| Crystal | Symmetry | Case | Theory | Remark | IP [eV] | measured |
|---|---|---|---|---|---|---|
| beta-InSe | P63/mmc | sheet, 1 layer | r2SCAN+D3(BJ)-ATM | - | 6.23 | - |
| Sn2SiGeS8 | - | freestanding sheet | HSE06@PBE | - | 7.01 | - |
| Al5GaSb6 (0 1 0) surface | #8 | d_slab = 13.2 Å | r²SCAN | - | 5.00 | - |
| InS | - | neutral S vacancy in a sheet, 36-atom cell | GGA-PBEsol | doubtful | 5.96 | - |
| t-zirconia (1 0 0) surface | - | d_slab = 9.0 Å | GGA-PBEsol | - | 5.15 | - |
| zinc silicon nitride (11-20) surface | #156 | d_slab = 4.6 Å | HSE06@PBE | - | 6.57 | - |
| rutile zinc fluoride (0 0 1) surface | - | d_slab = 4.8 Å | GGA-PBE | - | 7.91 | - |
| alpha-cristobalite germanium dioxide (0 0 1) surface | - | d_slab = 9.0 Å | vdW-DF | - | 8.02 | - |
| Ca3BN3 | P4/mmm | (110) surface, 10.0 Å film | HSE06@PBE | - | 3.47 | - |
| HfZr2TiS8 | #38 | freestanding sheet, 1L | HSE | doubtful | 7.03 | - |
| InB2N3 | #167 | freestanding sheet, 3-layer | HSE06@PBE | - | 6.23 | - |
| LiNbS3 (11-20) surface | #161 | d_slab = 6.3 Å | GGA-PBEsol | - | 6.12 | - |
| SnGeS4 | #88 | freestanding sheet, 2-layer | r²SCAN | - | 6.10 | - |
| aluminum monoselenide | #12 | freestanding sheet, 2-layer | r2SCAN+D3(BJ) | - | 5.20 | - |
| zirconium diselenide (1 0 0) surface | #29 | d_slab = 6.7 Å | GGA-PBE | - | 4.11 | ZrSe2 (P-3m1): ionisation energy 6.12 eV (single crystal, (001) face, photoemission) |
| Na2LiRh3O6 | C2/m | (010) surface, 14.1 Å film | r²SCAN | - | 3.62 | - |
| Pb2SSe (11-20) surface | #166 | d_slab = 8.6 Å | optB88-vdW | - | 4.79 | - |
| B2AlN3 | I-4m2 | (100) surface, 8.2 Å film | PBE+D3(BJ) | - | 5.44 | - |
| gallium nitride | - | film, in (110) orientation,, ~8 Å thick, outermost Ga replaced by Al | WC | - | 5.28 | - |
| NaAg4Br5 (1 0 0) surface | #12 | d_slab = 6.0 Å | GGA-PBE | - | 5.89 | - |
| gallium selenide | - | neutral V_Se in a sheet, 36-atom simulation cell | PBEsol+D3 | - | 5.46 | - |
| LaGeSi (1 0 0) surface | #119 | d_slab = 4.3 Å | GGA-PBE | - | 3.03 | - |
| SnSiO4 (1 0 0) surface | #31 | d_slab = 8.9 Å | TPSS | - | 6.39 | - |
| GeBiSbTe4 | #160 | freestanding sheet, 1L | optB88-vdW | doubtful | 4.82 | - |